Simulation summary

According to r²SCAN+rVV10, Ba₂RhAuN (P4/mmm, tetragonal) has a bulk modulus of 69 GPa. According to r²SCAN+rVV10, Ba3BiAs (P21/c) has a quadrupole coupling size (As) of 37.8 MHz and a highest NQR line (As) of 20.3 MHz. At the r2SCAN meta-GGA level, CoRh₅Ir₆ (Immm, orthorhombic) shows a mean Bader charge (Co) of 0.57 e, a mean Bader charge (Rh) of 0.09 e and a mean Bader charge (Ir) of -0.17 e. At the r2SCAN meta-GGA level, NaSi (C2/c, monoclinic) shows an elastic constant (C11) of 41.5 GPa, an elastic constant (C12) of 12.7 GPa, an elastic constant (C13) of 15.3 GPa, an elastic constant (C22) of 25.0 GPa, an elastic constant (C23) of 20.6 GPa and an elastic constant (C33) of 45.8 GPa. At the r2SCAN meta-GGA level, K₂ThGe₂O₆ (C2/m, monoclinic) shows an electrons per atom (filled shells, K 3p) of 6.0, a band centre from the valence band top (filled shells, K 3p) of -12.63 eV, an electrons per atom (filled shells, Th 6d) of 1.4, a band centre from the valence band top (filled shells, Th 6d) of -3.22 eV, an electrons per atom (filled shells, Th 5f) of 0.7 and a band centre from the valence band top (filled shells, Th 5f) of -2.30 eV. At the r2SCAN meta-GGA level, FrInO₂ (I-42d, tetragonal) shows a distance to the next valence band of 0.04 eV. In the lab, Pt (Fm-3m) shows a volume of 15.08 Å³/atom (diffraction). According to r2SCAN meta-GGA, Pt (P63/mmc) has a volume of 15 Å³ per atom. At the r²SCAN+U shifted to the HSE06 gap level, La2Co2O7 (I-4) shows a refractive index at 589 nm (across c) of 3.03 and a refractive index at 589 nm (along c) of 3.27. According to r²SCAN+rVV10, Ba₂GaAsTe₅ (Cmc2₁, orthorhombic) has an electron effective mass of 0.25 electron masses. At the r²SCAN+rVV10 level, CsRb4CuSb2 (R-3m) shows a mean Bader basin volume (Cs) of 40.5 Å³, a mean Bader basin volume (Rb) of 31.4 Å³, a mean Bader basin volume (Cu) of 27.6 Å³ and a mean Bader basin volume (Sb) of 60.9 Å³. At the r2SCAN meta-GGA level, Co₃Ni₂Rh₂ (C2/m, monoclinic) shows a mean Bader charge (Co) of 0.19 e, a mean Bader charge (Ni) of 0.00 e and a mean Bader charge (Rh) of -0.28 e. At the r2SCAN meta-GGA level, CoGe₂ (C2/m, monoclinic) shows a bulk modulus of 138 GPa. According to r2SCAN meta-GGA, RbVO₃ (Pbcm, orthorhombic) has an elastic constant (C11) of 36.1 GPa, an elastic constant (C12) of 21.1 GPa, an elastic constant (C13) of 21.8 GPa, an elastic constant (C22) of 41.4 GPa, an elastic constant (C23) of 16.5 GPa and an elastic constant (C33) of 78.2 GPa. According to HSE06 hybrid DFT, Fr2TcF6 (P-3m1) has a calculated least direct gap of 4.48 eV. At the r2SCAN meta-GGA level, Mg₃Pd₃Au₂ (Pmmm, orthorhombic) shows an elastic constant (C11) of 156 GPa, an elastic constant (C12) of 96.4 GPa, an elastic constant (C13) of 95.2 GPa, an elastic constant (C22) of 169 GPa, an elastic constant (C23) of 98.2 GPa and an elastic constant (C33) of 165 GPa. According to r2SCAN meta-GGA, ZrMnCoSi₂ (I-4m2, tetragonal) has a magnetisation of 0.73 T and a spin polarisation at Fermi level of 24 %.